DFT results

Cu4SbAs (space group P4mm) (+1.5% biaxial strain in the (001) plane) was studied in PBE, where its N(E) within ~0.2 eV of E_F equals 0.341 states/eV per atom and its elastic strain energy equals 1.988 meV per atom.
Within PBE, LaFe9Ga4C (space group I4/mcm) is found to have a V/N of 13.5 Å^3/atom.
orthorhombic CNTaV (space group Pmm2) was studied in MACE-MPA-0 (machine-learned potential), where its Voigt–Reuss–Hill shear modulus equals 95.79 GPa, its E_Hill equals 260.6 GPa, its ν_VRH equals 0.360, its v_L (polycrystal) equals 6.441 km s⁻¹, its polycrystalline transverse sound velocity equals 3.011 km s⁻¹ and its Debye temperature (elastic) equals 466.4 K.
Within r2SCAN, Na2ZnSiO4 (space group Pc) (-2.4% biaxial strain in the (001) plane) is found to have a V/N of 12.2 Å^3/atom. In experiments on unstrained Na2ZnSiO4 (Pc), the volume is 12.51 Å³/atom (diffraction).
monoclinic GePd₂Pt₂Si (space group Cm) was studied in PET-MAD-S 1.6 (machine-learned potential) (remark: doubtful), where its lowest zone-center optical phonon frequency (negative if imaginary) equals 46.55 cm^-1.
rhombohedral InS₂Sb (space group R-3m) was studied in PET-OMAD-S (machine-learned potential), where its V/N equals 23.6 Å^3/atom.
Within r2SCAN+rVV10, orthorhombic Mo₃S₈Sn (space group Imm2) is found to have a theoretical energy band gap of 0.00 eV.
trigonal Al₂C₄Mo₃Ti₃ (space group P3m1) was studied in r2SCAN, where its crystal density equals 5.952 g/cm³, its mean nearest-neighbor separation equals 2.225 Å, its length of lattice vector a equals 3.034 Å, its c-axis lattice parameter equals 18.68 Å and its mean first-shell distance at the Mo site equals 2.153 Å.
Within PBE, trigonal BN₂Sc (space group P3m1) is found to have a formation energy per atom of -0.68 eV per atom.
Within optB88-vdW, In2Al3BN6 (space group P3m1) (remark: doubtful: the gap is so narrow that the bands may be inverted) is found to have an average electron effective mass of 0.21 m0.
Within PBE, orthorhombic Si₂VW (space group Pmm2) (+2.4% biaxial strain in the (010) plane) is found to have a V/N of 14.4 Å^3/atom.
trigonal AlCTaTi (space group P-3m1) (P-3m1 order with 0% unlike pairs) was studied in r2SCAN, where its V/N equals 14.1 Å^3/atom.
triclinic GST (space group P1) was studied in PBEsol, where its V/N equals 30.0 Å^3/atom.
Within PBE, CuNb (space group Cmcm) (remark: doubtful) is found to have a ⟨v_F⟩ of 3.401 10⁵ m/s.
Within rev-vdW-DF2, orthorhombic ClILi₂ (space group Amm2) is found to have a formation energy per atom of -1.63 eV per atom.
Hf3SnO8 (space group C2/c) was studied in LDA, where its crystal density equals 10.16 g/cm³, its mean nearest-neighbor separation equals 2.018 Å, its length of lattice vector a equals 10.07 Å, its lattice constant b equals 9.985 Å, its c-axis lattice parameter equals 7.143 Å and its β (conventional cell) equals 134.6 °.
Within PBE, cubic hafnium oxide is found to have a V/N of 11.0 Å^3/atom. When it is measured, the volume is 11.15 Å³/atom (diffraction).
Within PET-OMat-S (machine-learned potential), tetragonal Fe₆NiPd (space group P4/mmm) (remark: doubtful: it relaxed to a cell whose proportions differ from the given one's by over 8%) is found to have a formation energy per atom of 0.05 eV per atom.
Within PBE, TiWO4 (space group Cmmm) is found to have a V/N of 11.0 Å^3/atom.
Within Vashishta (force field), tetragonal silica (space group I4/mmm) (-1% uniaxial strain along [100]) is found to have a V/N of 17.3 Å^3/atom. In experiments on unstrained SiO2 (P3221), the volume is 12.57 Å³/atom (diffraction).
Within PBEsol, monoclinic PdSi₂Ti (space group P2₁/m) (at 3 GPa) is found to have a N(E) within ~0.2 eV of E_F of 0.327 states/eV per atom.
Within RPBE, rock-salt scandium bismuthide is found to have a N(E) within ~0.2 eV of E_F of 0.195 states/eV per atom and a ⟨v_F⟩ of 5.851 10⁵ m/s.
Within PBEsol, rhombohedral As₃Ga₅Sb₂ (space group R3m) (+3.6% biaxial strain in the (11-20) plane) is found to have a length of lattice vector a of 4.234 Å, a c-axis lattice parameter of 52.37 Å, a crystal density of 5.152 g/cm³, a mean nearest-neighbor separation of 2.544 Å, a distance from arsenic to the closest atom in its first coordination shell of 2.500 Å and a maximum first-shell bond length around arsenic of 2.586 Å.
orthorhombic CoMn₃Ni₂P₃ (space group Amm2) was studied in PBE, where its magnetization M equals 0.85 μB/atom.
cubic AlGa₆InSb₈ (space group F-43m) (at 0.5 GPa) was studied in r2SCAN, where its length of lattice vector a equals 12.35 Å, its crystal density equals 5.409 g/cm³, its mean nearest-neighbor separation equals 2.662 Å, its distance from aluminum to the closest atom in its first coordination shell equals 2.680 Å, its maximum first-shell bond length around aluminum equals 2.680 Å and its volume change equals -0.934 %.
Within PBE, hcp cobalt is found to have a V/N of 10.8 Å^3/atom. In the lab, it shows a volume of 11.07 Å³/atom (diffraction).
orthorhombic GeO₄Si (space group Cmmm) (+1% biaxial strain in the (001) plane) was studied in PET-OMat-S (machine-learned potential), where its lowest zone-center optical phonon frequency (negative if imaginary) equals 157.7 cm^-1.
In2Ge2O5 (space group P-3m1) was studied in rVV10, where its average electron effective mass equals 0.16 m0.
Within PBE, phenacite-type germanium nitride (-1.6% uniaxial strain along [0001]) is found to have an elastic strain energy of 3.709 meV per atom and an applied uniaxial stress (σ > 0 for tension) of -5.888 GPa.
SiGe5 (space group I-4m2) (at 3 GPa) was studied in LDA, where its V/N equals 20.7 Å^3/atom.
monoclinic B₄CoFe₂Ni (space group Pm) (+1.8% shear strain between [001] and [010]) was studied in PBEsol, where its mean nearest-neighbor separation equals 1.941 Å, its distance from boron to the closest atom in its first coordination shell equals 1.783 Å and its maximum first-shell bond length around boron equals 1.831 Å.
Within LDA, orthorhombic O₆PbSnSrTi (space group Pmmm) is found to have a theoretical energy band gap of 2.68 eV.